- tetragonal NaMnAs (P4/nmm), +1.2% biaxial strain in the (110) plane: DFT (PBEsol) volume per atom 19.4 Å³ per atom [experimental value: unstrained NaMnAs (P4/nmm): volume = 20.87 Å³/atom (diffraction)]
- monoclinic SnGeSi10 (Cm): DFT (PBE) volume per atom 21.7 Å³ per atom